tetragonal As1 Cd4 Cs1 P2 (P4/mmm, no. 123)
functional: PBEsol+D3(BJ)
calculated smallest direct gap: 0.400 eV

rhombohedral Cd3 Hg1 S4 (R3m, no. 160)
functional: DFT-r2SCAN
remark: doubtful
lattice thermal conductivity (κxx + κyy + κzz)/3 at 300 K: 2.446 W/(m·K)
κL,c(300 K): 1.342 W/(m·K)
direction-averaged lattice contribution to the thermal conductivity at 300 K with every element isotopically pure: 2.503 W/(m·K)

monoclinic Au4 Mn1 Zr1 (C2/m, no. 12)
functional: optPBE-vdW
net spin moment: 0.7 μB/atom

monoclinic iron thiochromite (FeCr2S4) (C2/m, no. 12), external pressure of 6 GPa
functional: DFT-PBEsol
volume: 12 Å³/atom
experimental value: FeCr2S4 (Fd-3m) at ambient pressure: volume = 17.83 Å³/atom (diffraction)

CdSnZn2Te4 (I-4), +0.75% uniaxial strain along [001]
functional: r²SCANh
volume: 34 Å³/atom

ScNi (R-3m)
functional: PET-OMAD-S (machine-learned potential)
isotropic aggregate VP: 5.528 km s⁻¹
transverse sound velocity vt of the polycrystalline aggregate: 2.872 km s⁻¹
Debye characteristic temperature from elastic data: 386.3 K

Li2TiF6 (P-31m)
functional: DFT-r2SCAN
unit cell dimension a: 4.856 angstrom
unit-cell edge length c: 4.429 angstrom
D_calc: 3.227 g/cm^3
average distance from each atom to its closest neighbor: 1.908 angstrom
average bond length from Li to its 6 closest atoms: 2.009 angstrom
experimental value: a = 4.88, c = 4.55 Å (Li2ZrF6 type, high-pressure phase)

trigonal Be2 Li1 Na1 Sb2 (P-3m1, no. 164), ε = +3.6% along [11-20], all other strain components zero
functional: PET-OMAD-S (machine-learned potential)
elastic strain energy: 7.475 meV atom⁻¹
σ (uniaxial, tension positive): 3.183 GPa

trigonal Ca1 F6 Lu1 Na1 (P3, no. 143)
functional: vdW-DF-cx
me*: 0.52 mₑ

orthorhombic B4 Sc3 (Immm, no. 71)
functional: DFT (LDA)
remark: doubtful: it includes the strain energy of another functional's geometry
formation energy per atom: -0.7 eV/atom

trigonal S2 Se4 Sn2 Zr1 (P3m1, no. 156), +1.2% uniaxial strain parallel to [0001]
functional: DFT (LDA)
elastic strain energy: 0.173 meV atom⁻¹
σ (uniaxial, tension positive): 0.377 GPa

rhombohedral Al1 Ga1 Se3 (R3c, no. 161), at the lattice parameters of GaAlS3
functional: DFT-HSE06
calculated band gap: 1.7 eV

YSc2Cu3O6 (C2/m)
functional: DFT-HSE06
D_calc: 4.738 g/cm^3
average distance from each atom to its closest neighbor: 1.914 angstrom
unit cell dimension a: 5.754 angstrom
unit-cell parameter b: 9.969 angstrom
unit-cell edge length c: 6.002 angstrom
lattice angle β of the conventional cell: 108.6 °

tetragonal Al2 Cu1 Ni1 (I-4m2, no. 119)
functional: r²SCAN+rVV10
D(E) averaged from about 0.2 eV below to about 0.2 eV above EF: 0.300 states/eV per atom
mean magnitude of the group velocity on the Fermi surface: 7.193 10⁵ m/s

monoclinic As1 Ga1 In3 P3 (Cm, no. 8), ε_biax = +1.2% in the (001) plane
functional: DFT-PBEsol
elastic strain energy: 2.434 meV atom⁻¹
mean in-plane stress σ∥ (positive = tensile): 1.305 GPa

monoclinic As1 Cs1 P1 Rb1 Zn2 (C2/m, no. 12)
functional: HLE16
calculated band gap: 1.4 eV

BiSBr (P21/m), +0.8% biaxial strain in the (100) plane
functional: r²SCAN+D3(BJ)
volume: 30 Å³/atom
experimental value: unstrained BiSBr (Pnma): volume = 26.00 Å³/atom (diffraction)

tetragonal Ag1 In1 (P4/nmm, no. 129)
functional: DFT-HSE06
D(E) averaged from about 0.2 eV below to about 0.2 eV above EF: 0.359 states/eV per atom

rhombohedral Br6 Mo1 Na2 (R-3, no. 148), ε = -4.5% along [11-20], all other strain components zero
functional: rVV10
net spin moment: 0.2 μB/atom

BiCuO2 (P63/mmc)
functional: DFT-PBEsol
formation energy per atom: -0.9 eV/atom

monoclinic elemental chlorine (Cl) (P21/c, no. 14), external pressure of 3 GPa
functional: r²SCAN+D3(BJ)
unit cell dimension a: 3.646 angstrom
unit-cell parameter b: 3.781 angstrom
unit-cell edge length c: 7.233 angstrom
D_calc: 2.594 g/cm^3
average distance from each atom to its closest neighbor: 2.018 angstrom
minimum distance from Cl to its nearest neighbors: 2.018 angstrom
experimental value: Cl2 (orthorhombic, Cmce) at ambient pressure: density = 2030 kg/m³

tetragonal Al2 Co3 In1 (P4/mmm, no. 123)
functional: rSCAN
volume: 12 Å³/atom

wolframite indium orthotantalate (P2/c, no. 13)
functional: DFT-r2SCAN
calculated band gap: 4.3 eV

trigonal Hf1 Se2 Te2 Zr1 (P-3m1, no. 164)
functional: r²SCAN-L
remark: doubtful: it includes the strain energy of another functional's geometry
formation energy per atom: -1.2 eV/atom

tetragonal Au1 H4 N1 S4 W1 (I-4, no. 82)
functional: r²SCAN+D3(BJ)
D_calc: 4.895 g/cm^3
average distance from each atom to its closest neighbor: 1.703 angstrom
unit cell dimension a: 7.932 angstrom
unit-cell edge length c: 5.684 angstrom
average of the 4 shortest interatomic distances from the Au site: 2.490 angstrom

orthorhombic Ge4 Si1 Sn3 (Pmm2, no. 25), external pressure of 1.5 GPa
functional: DFT-r2SCAN
unit cell dimension a: 4.172 angstrom
unit-cell parameter b: 4.207 angstrom
unit-cell edge length c: 11.95 angstrom
D_calc: 5.344 g/cm^3
average distance from each atom to its closest neighbor: 2.536 angstrom
minimum distance from Si to its nearest neighbors: 2.460 angstrom

triclinic Cs1 H4 Rb1 Si2 (P1, no. 1)
functional: mBEEF
formation energy per atom: -0.2 eV/atom

tetragonal Hg1 Pb1 S2 (P-4m2, no. 115)
functional: PBE0+SOC
calculated band gap: 1.8 eV

cubic Ga3 Ge4 Pt4 Zn1 (P-43m, no. 215)
functional: MACE-MPA-0 (machine-learned potential)
lowest optical-branch frequency at the BZ center (negative for an imaginary mode): 60.07 cm⁻¹

LuCuO2 (P63/mmc), -1.5% biaxial strain in the (10-10) plane
functional: optB88-vdW
volume: 15 Å³/atom

NbRuPtAl (I-4m2)
functional: DFT (LDA)
volume: 15 Å³/atom

orthorhombic Al2 As1 Ga2 Sb3 (Pmm2, no. 25)
functional: DFT (LDA)
volume: 27 Å³/atom